Computed values

BLYP run on molybdenum mononitride in P6_3/mmc finished: density of electronic states g(E) within roughly 0.4 eV on either side of the Fermi level = 0.404 states/eV per atom
TPSS run on Sr2TiRuO6 in P4/mmm (remark: doubtful) finished: density of electronic states g(E) within roughly 0.4 eV on either side of the Fermi level = 0.343 states/eV per atom, maximum site-projected spin moment = 0.185 μB
PBE run on cubic niobium-tin (remark: doubtful) finished: density of electronic states g(E) within roughly 0.4 eV on either side of the Fermi level = 1.094 states/eV per atom
PBE+D3(BJ) run on TiSeS in P-3m1, (4+4) SL (remark: doubtful) finished: density of electronic states g(E) within roughly 0.4 eV on either side of the Fermi level = 0.285 states/eV per atom
PBEsol run on ZrSnSe2S2 in Cmmm, (3+3) SL finished: density of electronic states g(E) within roughly 0.4 eV on either side of the Fermi level = 0.218 states/eV per atom
LAK run on TaVNb2C2N2 in Pm, (2+2) SL finished: density of electronic states g(E) within roughly 0.4 eV on either side of the Fermi level = 0.557 states/eV per atom
r²SCAN run on C15 CaAl2 in Fd-3m finished: density of electronic states g(E) within roughly 0.4 eV on either side of the Fermi level = 0.444 states/eV per atom
LDA run on ZrSnS2TeSe in P3m1, 1 + 1 superlattice finished: density of electronic states g(E) within roughly 0.4 eV on either side of the Fermi level = 0.278 states/eV per atom
PW91 run on L10 PtFe in P4/mmm finished: density of electronic states g(E) within roughly 0.4 eV on either side of the Fermi level = 0.706 states/eV per atom, spin polarisation in the vicinity of the Fermi level = -43.66 %, maximum site-projected spin moment = 3.115 μB; vs expt.: ordered moment = 2.8 μB (for Fe, by neutron diffraction, on a bulk sample)
r²SCAN run on gamma′-NbCo3 finished: density of electronic states g(E) within roughly 0.4 eV on either side of the Fermi level = 0.859 states/eV per atom
LDA run on Ni4GaGeAl2 in P4/mmm, (2+2) SL finished: density of electronic states g(E) within roughly 0.4 eV on either side of the Fermi level = 0.390 states/eV per atom
r²SCAN run on WVO4 in Pnc2 finished: density of electronic states g(E) within roughly 0.4 eV on either side of the Fermi level = 0.366 states/eV per atom, spin polarisation in the vicinity of the Fermi level = 74.82 %, maximum site-projected spin moment = 2.088 μB
PBEsol run on ordered Zr0.5Ti0.5Si0.5Ge0.5 in Pm finished: density of electronic states g(E) within roughly 0.4 eV on either side of the Fermi level = 0.375 states/eV per atom
PBE run on Ti4Al2CN in P-6m2, (2+2) SL finished: density of electronic states g(E) within roughly 0.4 eV on either side of the Fermi level = 0.443 states/eV per atom
PBE run on NbVO4 in Cmmm, (1+1) SL finished: density of electronic states g(E) within roughly 0.4 eV on either side of the Fermi level = 0.527 states/eV per atom, spin polarisation in the vicinity of the Fermi level = 79.08 %, maximum site-projected spin moment = 1.327 μB
PBEsol run on ordered IrNiGe0.5Si1.5 in Pm finished: density of electronic states g(E) within roughly 0.4 eV on either side of the Fermi level = 0.327 states/eV per atom
LDA run on InLiO in P4/mmm finished: density of electronic states g(E) within roughly 0.4 eV on either side of the Fermi level = 0.178 states/eV per atom
WC run on Pt2NiPdSi2 in P-4m2, 1 + 1 superlattice finished: density of electronic states g(E) within roughly 0.4 eV on either side of the Fermi level = 0.423 states/eV per atom
PBE run on TaHfVC2 in R3m (remark: doubtful) finished: density of electronic states g(E) within roughly 0.4 eV on either side of the Fermi level = 0.396 states/eV per atom
PBE run on MnFeCo2Pt2Ni2 in P4/mmm, (2+2) SL finished: density of electronic states g(E) within roughly 0.4 eV on either side of the Fermi level = 0.952 states/eV per atom, spin polarisation in the vicinity of the Fermi level = -22.15 %, maximum site-projected spin moment = 3.232 μB
WC run on ordered Ba1.5Sr0.5Bi in Immm finished: density of electronic states g(E) within roughly 0.4 eV on either side of the Fermi level = 0.529 states/eV per atom
revPBE run on cubic Laves phase YIr2 finished: density of electronic states g(E) within roughly 0.4 eV on either side of the Fermi level = 0.700 states/eV per atom
MS2 run on AlAg in Pmma, (1+1) SL finished: density of electronic states g(E) within roughly 0.4 eV on either side of the Fermi level = 0.273 states/eV per atom
MS2 run on Nb2PSbS2 in Cm (remark: doubtful: the average over energy may be far from the value at the Fermi level itself, and can even change the other way) finished: density of electronic states g(E) within roughly 0.4 eV on either side of the Fermi level = 0.384 states/eV per atom
r²SCAN run on MnFeCo4Ni2 in P3m1, 2 + 2 superlattice finished: density of electronic states g(E) within roughly 0.4 eV on either side of the Fermi level = 0.748 states/eV per atom, spin polarisation in the vicinity of the Fermi level = -54.75 %, maximum site-projected spin moment = 3.077 μB
r²SCAN+D3(BJ) run on NaCuIn2I8 in P3m1, (1+1) SL finished: density of electronic states g(E) within roughly 0.4 eV on either side of the Fermi level = 0.722 states/eV per atom, maximum site-projected spin moment = 0.000 μB
SCAN run on CuRuRhNiAl4 in Pmm2, 1 + 1 superlattice finished: density of electronic states g(E) within roughly 0.4 eV on either side of the Fermi level = 0.407 states/eV per atom
PBEsol run on Al2Ga2N2PAs in P1, (2+2) SL finished: density of electronic states g(E) within roughly 0.4 eV on either side of the Fermi level = 0.115 states/eV per atom
r²SCAN run on Ni2SeTe in P-6m2 finished: density of electronic states g(E) within roughly 0.4 eV on either side of the Fermi level = 0.664 states/eV per atom
MS2 run on CuZnO2 in P3m1 (remark: doubtful) finished: density of electronic states g(E) within roughly 0.4 eV on either side of the Fermi level = 0.650 states/eV per atom
PBE run on AuAgIn2 in Pmma finished: density of electronic states g(E) within roughly 0.4 eV on either side of the Fermi level = 0.381 states/eV per atom
r²SCAN run on FeNiB2 in P2_1/m, (2+2) SL (remark: doubtful: the average over energy may be far from the value at the Fermi level itself, and can even change the other way) finished: density of electronic states g(E) within roughly 0.4 eV on either side of the Fermi level = 0.426 states/eV per atom